Simulation summary

Compound & Space group & System & Functional & Remark & Calculated smallest direct gap [eV] & observed \\
\hline
InGaN$_{2}$ & #122 & (110) face, film 5.1 angstroms in thickness & RPBE & - & 0.765 & In0.5Ga0.5N (alloy, wurtzite, P63mc): band gap 1.75 eV (film, 295 K, optical absorption) \\
HfSe2 & P63/mmc & sheet, 1 layer & GGA-PBE & - & 1.219 & bulk HfSe2 (1T, P-3m1): smallest direct gap 2.02 eV (reflectivity) \\
2H-tin disulfide & #164 & nanosheet, 1L & PBE+D3(BJ) & - & 1.850 & bulk SnS2 (CdI2 type, P-3m1): smallest direct gap 2.88 eV (single crystal, forbidden direct transitions, optical absorption) \\
Pb$_{3}$SnI$_{8}$ & #10 & nanosheet, 1L & PBE+D3(BJ) & - & 2.411 & - \\
wurtzite magnesium telluride & - & (10-10) face, film 4.0 angstroms in thickness & HSE06@PBE & - & 3.648 & bulk MgTe (β, wurtzite, P63mc): band gap 3.49 eV (direct) \\
cubic cadmium fluoride & - & (110) face, film 3.8 angstroms in thickness & PBE0@PBE & - & 6.268 & bulk CdF2 (Fm-3m): smallest direct gap 8.7 eV \\
trirutile magnesium tantalate & - & (001) face, film 13.8 angstroms in thickness & GGA-PBEsol & - & 2.627 & bulk MgTa2O6 (P42/mnm): band gap 4.28 eV (absorption edge in optical transmission) \\
SrPbF4 & R-3m & (11-20) surface, 4.2 Å film & HSE06@PBE & - & 6.673 & - \\
HgSe & P3221 & - & HSE06@PBE & - & 1.580 & HgSe (F-43m): band gap 0.0 eV (zero-gap material) \\
AlInCs2Br4Cl2 & I4/mmm & (100) surface plane, film 7.9 angstroms in thickness & HSE06@PBE & doubtful: the cells may differ in a second way, such as a distortion that only some of them made, so their differences needn't come from the stated change & 4.219 & - \\
B3 aluminum antimonide & - & (110) face, film 8.7 angstroms in thickness & PBE+D3(BJ) & - & 1.294 & bulk AlSb (zincblende, F-43m): smallest direct gap 2.3 eV (0 K, at zone centre) \\
zinc-blende CdTe & F-43m & (110) surface, 6.9 Å film & PBE0@PBE & - & 2.942 & bulk CdTe (F-43m): band gap 1.5 eV (bulk) \\
2H β-gallium selenide & - & nanosheet, N = 2 layers & r2SCAN+D3(BJ) & - & 2.031 & bulk GaSe (P63/mmc): smallest direct gap 1.97 eV (powder, diffuse reflectance) \\
alpha-quartz germanium dioxide & #152 & (0001) face, film 7.6 angstroms in thickness & GGA-PBE & - & 2.898 & bulk GeO2 (hexagonal, quartz type, P3121): band gap 6.6 eV \\
GaAlAsSb & #160 & (11-20) face, film 6.3 angstroms in thickness & GGA-PBEsol & doubtful: the gap is so narrow that the bands may be crossed or inverted & 0.200 & - \\
Al2NP & P3m1 & (11-20) surface, 3.5 Å film & HSE & - & 3.672 & - \\
In$_{4}$AlP$_{5}$ & #160 & (11-20) face, film 6.2 angstroms in thickness & GGA-PBEsol & - & 0.797 & Al0.2In0.8P (P63mc): band gap 1.8 eV (nanostructure, 300 K, broad cathodoluminescence peak assigned to the shell) \\
SnSiO$_{4}$ & #113 & (100) face, film 9.1 angstroms in thickness & r²SCAN & - & 2.667 & - \\
HfSnO4 & Cmmm & (100) surface, 6.7 Å film & HSE06@PBE & - & 3.602 & - \\
3C-gallium phosphide & - & (110) face, film 7.7 angstroms in thickness & r²SCAN & - & 2.100 & bulk GaP (zincblende, F-43m): smallest direct gap 2.78 eV (300 K) \\
2H-gallium(II) sulfide & - & nanosheet, N = 3 layers & PBE+D3(BJ) & - & 1.960 & bulk GaS (hexagonal, P63/mmc): smallest direct gap 3.05 eV \\
r-BN & R3m & sheet, 2 layers & non-SCC DFTB+LJ (tight binding) & - & 3.937 & BN (hexagonal (layered), P63/mmc): smallest direct gap 6.42 eV (film, 300 K, photocurrent excitation spectroscopy) \\
In$_{4}$GaPAs$_{4}$ & #119 & (100) face, film 8.4 angstroms in thickness & revTPSS & - & 1.027 & - \\
InGa5Te6 & Cm & - & rev-vdW-DF2 & - & 0.617 & - \\
InGa$_{2}$P$_{3}$ & #186 & - & HSE06@PBE & - & 1.691 & - \\
SiSn & #51 & (100) face, hydrogen-terminated film, 16.6 Å thick & HSE & - & 1.413 & - \\
orthorhombic lead(II) oxide & - & nanosheet, 1L & PBE+D3(BJ) & - & 2.865 & bulk PbO (P4/nmm): smallest direct gap 2.84 eV (300 K, optical absorption) \\
gallium phosphate & #82 & - & HSE & - & 7.024 & GaPO4 (P3121): band gap 7.1 eV \\
LiGaAsI & #160 & (11-20) face, film 8.3 angstroms in thickness & HSE06@PBE & - & 2.036 & - \\
Pb5S2Se2Te & R-3m & - & HSE03 & - & 0.643 & - \\
cubic barium chloride & #225 & (110) face, film 12.9 angstroms in thickness & HSEsol & - & 5.903 & - \\
InAlPAs & R3m & (11-20) surface, 6.1 Å film & GGA-PBE & - & 0.636 & - \\